DFT results

Electrons in Sr2ZnTeO6 (space group C2/m) was studied in HSE06 + SOC, where its thermopower at room temperature for a doping level of 1e+18 cm⁻³ equals -356 μV/K, its thermopower at room temperature for a doping level of 1e+19 cm⁻³ equals -171 μV/K and its thermopower at room temperature for a doping level of 1e+20 cm⁻³ equals -49 μV/K. Within HSE06 + SOC, holes in Sr₃Y₂O₆ (space group I4/mmm, #139) is found to have a max. power factor/τ (T = 300 K) of 5.8 ×10¹⁰ W/(m K² s), a max. power factor/τ (T = 600 K) of 19 ×10¹⁰ W/(m K² s) and a max. power factor/τ (T = 900 K) of 35 ×10¹⁰ W/(m K² s). Electrons in UH₁₂C₈O₆ (space group P1̄, #2) was studied in HSE06 + SOC (remark: The electrons are so heavy that they may hop rather than move in bands, which the calculation assumes), where its thermopower at room temperature for a doping level of 1e+18 cm⁻³ equals -774 μV/K, its thermopower at room temperature for a doping level of 1e+19 cm⁻³ equals -575 μV/K, its thermopower at room temperature for a doping level of 1e+20 cm⁻³ equals -376 μV/K and its thermopower at room temperature for a doping level of 1e+21 cm⁻³ equals -169 μV/K. Within DFT-PBEsol, C38-type MnAlGe is found to have a room-temperature resistivity of 43.0 μΩ-cm. When it is measured, the resistivity is 148 μΩ cm (in the basal plane, 300 K, four-probe). I2O5 (space group P21/c) was studied in r2SCAN+rVV10, where its volume equals 15.0 Å³ per atom. MgZn₂F₆ (space group P4₂/mnm, #136) was studied in DFT-r2SCAN, where its static dielectric constant κ equals 6.6. Within r2SCAN+rVV10, TlTmTe2 (space group R-3m) is found to have a volume of 33.2 Å³ per atom. Within r2SCAN + SOC, SrBi₂O₆ (space group P6₃/mcm, #193) is found to have an intrinsic carrier concentration at 900 K of 4.9e+15 cm^-3. HfCoP (space group Pnma) was studied in DFT-r2SCAN, where its hafnium phonon band centre equals 142 cm^-1, its cobalt phonon band centre equals 210 cm^-1 and its phosphorus phonon band centre equals 350 cm^-1. SrCaZnSbAs (space group Cmc2₁, #36) was studied in r2SCAN+rVV10, where its vibrational free energy F_vib at T = 50 K equals 24 meV per atom, its vibrational free energy F_vib at T = 100 K equals 19 meV per atom, its vibrational free energy F_vib at T = 200 K equals -5 meV per atom, its vibrational free energy F_vib at T = 298 K equals -40 meV per atom, its vibrational free energy F_vib at T = 600 K equals -190 meV per atom and its vibrational free energy F_vib at T = 1000 K equals -450 meV per atom. Ba₃In₂(PO₄)₄ (space group P2₁/c, #14) was studied in DFT-r2SCAN, where its vibrational free energy F_vib at T = 50 K equals 82 meV per atom, its vibrational free energy F_vib at T = 100 K equals 80 meV per atom, its vibrational free energy F_vib at T = 200 K equals 69 meV per atom, its vibrational free energy F_vib at T = 298 K equals 52 meV per atom, its vibrational free energy F_vib at T = 600 K equals -34 meV per atom and its vibrational free energy F_vib at T = 1000 K equals -201 meV per atom. V₄Co₅Sb₅ (space group I4̄, #82) (at 300 kelvin) was studied in DFT-r2SCAN, where its third-order anharmonic force in classically sampled thermal configurations as a percent of the harmonic force equals 13, its percent of heat-carrying phonon scattering due to four-phonon processes equals 3 and its 100 × κC/(κP + κC) equals 1.